crystal, symmetry, system, theory, calculated E_gap [eV], experimental value
2H-WSe2, -, under 1 GPa, mTASK, 1.40, "WSe2 (P63/mmc) at ambient pressure: band gap = 1.25 eV (an indirect gap, at an unstated temperature)"
VCr7, "Pm-3, no. 200", -, r2SCAN+rVV10, 0.00, -
GaAsO4, "Cmmm, no. 65", at the lattice parameters of AlAsO4, DFT (LDA), 1.75, -
Y2SSe2, "Immm, no. 71", ε_biax = +3% in the (100) plane, hybrid DFT (HSE06), 1.97, -
BaRhSiGe2, "Fmm2, no. 42", -, hybrid DFT (HSE06), 0.00, -
Ag, -, uniaxially strained by -2% along [110], TASK, 0.00, "unstrained Ag (Fm-3m): band gap = 0 eV (a metal, no gap)"
ordered Mg0.25Cd0.75S0.75Se0.25, "P3m1, no. 156", "biaxially strained by +2.4% in the (0001) plane, cell otherwise fixed", AM05, 1.06, -
Cu3Sn, "P63/mmc, no. 194", "biaxially strained by +3% in the (11-20) plane, cell otherwise fixed", hybrid DFT (HSE06), 0.00, "unstrained Cu3Sn (Cmcm): band gap = 0 eV (metallic, no gap)"